Calculated properties

| Crystal | Symmetry | Case | Functional | Remark | Result | experiment |
|---|---|---|---|---|---|---|
| cubic potassium hexabromostannate(IV) | Fm3̄m | (001) plane strained biaxially by +1.6%, remaining dimensions unchanged | GGA-PBEsol | - | strain energy per atom 1.188 meV atom⁻¹; average of the two in-plane principal stresses (tension taken as positive) 0.434 GPa | - |
| PbLa₂TiO₆ | R3̄ | - | GGA-PBE | - | ΔHf -2.82 eV atom⁻¹ | - |
| NiCuAl2 | P4mm | - | MACE-MPA-0 (machine-learned potential) | - | atomic volume 13.0 Å³ per atom | - |
| W₂SSe₃ | P3m1 | ε_[11̄00] = -0.75%, uniaxial | r2SCAN+rVV10 | - | atomic volume 19.9 Å³ per atom | - |
| Ag3Cd | P63/mmc | +0.75% uniaxial strain along [0001] | GGA-PBEsol | - | average transverse strain -0.191 % | - |
| ZnCdPbO₃ | P4mm | at 6 GPa | r2SCAN+rVV10 | - | lattice parameter a 3.984 Å; c 10.58 Å; crystallographic density Dx 8.561 g/cm3; mean nearest-neighbour distance 2.140 Å; shortest O nearest-neighbour distance 2.031 Å; d_max from O to its first coordination shell 2.333 Å | - |
| BiVO₄ (bismuth vanadium tetraoxide) | P4̄m2 | - | SevenNet-0 (machine-learned potential) | doubtful: it relaxed to a cell whose proportions differ from the given one's by over 8% | atomic volume 12.4 Å³ per atom | BiVO4 (Pbcn): volume = 13.46 Å³/atom (diffraction) |
| AuAlSeTe | R3m | - | SevenNet-0 (machine-learned potential) | - | c44 5.58 GPa; Poisson's ratio (Voigt–Reuss–Hill average) 0.398; longitudinal sound speed in the polycrystalline material 3.044 km/s; aggregate shear-wave velocity VS 1.252 km/s; ΘD (elastic) 138.2 K | - |
| HfTiC2 | R-3m | - | SCAN | - | atomic volume 11.2 Å³ per atom | - |
| HfZrV₂Si₄ | Pmm2 | - | GGA-PBE | - | density of electronic states g(E) within roughly 0.2 eV on either side of the Fermi level 0.494 states/eV per atom | - |
| TeSe₃ | Cmmm | - | r²SCAN | - | atomic volume 24.8 Å³ per atom | - |
| Ti4C3N | Pm-3m | - | GGA-PBE | - | density of electronic states g(E) within roughly 0.2 eV on either side of the Fermi level 0.217 states/eV per atom | - |
| NaCl-type potassium iodide | - | - | AM05 | - | calculated Eg^dir 4.062 eV | band gap = 6.3 eV (direct) |
| NbTi₃Si₄ | Pmmm | - | GGA-PBE | doubtful: it includes the strain energy of another functional's geometry | ΔHf -0.46 eV atom⁻¹ | - |
| Sc2Ta2Al3GaSi4 | C2 | -2% biaxial strain in the (001) plane | r²SCAN | - | calculated energy gap 0.00 eV | - |
| beta-Pd₃Mg | - | - | GGA-PBE | - | density of electronic states g(E) within roughly 0.2 eV on either side of the Fermi level 1.002 states/eV per atom; G_Hill 39.50 GPa; Young's modulus (Voigt–Reuss–Hill average) 107.6 GPa; c11 156.7 GPa; c12 117.2 GPa; c44 62.61 GPa | - |
| AlP (aluminum monophosphide) | F4̄3m | at the lattice parameters of AlAs | GGA-PBE | - | ε(0) 11.5 | unstrained AlP (zincblende, F-43m): static permittivity = 9.8 (298 K) |
| HfN | P63/mmc | - | MACE-MPA-0 (machine-learned potential) | - | G_Hill 147.3 GPa; Young's modulus (Voigt–Reuss–Hill average) 374.0 GPa; c11 478.3 GPa; c12 166.5 GPa; c13 153.8 GPa; c33 534.2 GPa | HfN (Fm-3m): shear modulus = 141 GPa (isotropic average), Young's modulus = 420 GPa (ceramic, 298 K, stoichiometric, porosity unknown) |
| SnPb₄SSe₄ | C2/m | - | optB88-vdW | doubtful | conduction-band effective mass 0.13 m₀ | - |
| WTiO₄ | Cmmm | - | GGA-PBEsol | - | density of electronic states g(E) within roughly 0.2 eV on either side of the Fermi level 0.584 states/eV per atom; G_Hill 112.5 GPa; Young's modulus (Voigt–Reuss–Hill average) 294.3 GPa | - |
| ZnAl₂P₂I₂ | R3m | - | rVV10 | - | crystallographic density Dx 3.752 g/cm3; mean nearest-neighbour distance 2.569 Å; lattice parameter a 3.970 Å; c 84.67 Å; average nearest-neighbor distance at the 3-coordinate Al site 2.553 Å | - |
| Sr₂ZrSnO₆ | I4/m | - | GGA-PBE | - | atomic volume 13.9 Å³ per atom | - |
| 1T-vanadium(IV) sulfide | - | at the lattice parameters of VSe₂ | DFT-LDA | - | density of electronic states g(E) within roughly 0.2 eV on either side of the Fermi level 0.863 states/eV per atom; average Fermi velocity 2.557 10⁵ m/s; largest local spin magnetic moment μ_spin 0.000 Bohr magnetons | - |
| Fe₄Co₃Ni | P4/mmm | strained +1.12% in shear between [100] and [001] | GGA-PBEsol | - | mean nearest-neighbour distance 2.413 Å; shortest Co nearest-neighbour distance 2.406 Å; d_max from Co to its first coordination shell 2.440 Å | - |
| wurtzite zinc monosulfide | P6₃mc | ε_[0001] = +0.5%, uniaxial | Stillinger-Weber (force field) | - | atomic volume 19.8 Å³ per atom | unstrained ZnS (P63mc): volume = 19.81 Å³/atom (diffraction) |
| Y₂Sc₃N₅ | C2/m | - | GGA-PBEsol | - | ΔHf -1.96 eV atom⁻¹ | - |
| ScTaCl8 | P2 | +1% biaxial strain in the (001) plane | optB88-vdW | - | calculated energy gap 1.98 eV | - |
| LaPrCr₂O₆ | Pmc2₁ | - | PBE+U | - | ΔHf -3.16 eV atom⁻¹ | - |
| Mn2Co3Ni3 | P-4m2 | +2% uniaxial strain along [001] | TPSS | - | magnetic moment 1.42 μB/atom | - |
| SiTeO₄ | Cmmm | - | HSE06@PBE | - | calculated energy gap 1.02 eV | - |
| CrMnSb₂ | Pnnm | - | GGA-PBEsol | - | ΔHf 0.07 eV atom⁻¹ | - |
| Ba-122 (barium iron arsenide) | - | biaxial ε∥ = -1%, (001) plane | GGA-PBE | doubtful | atomic volume 19.6 Å³ per atom | unstrained BaFe2As2 (I4/mmm): volume = 20.43 Å³/atom (293 K, diffraction) |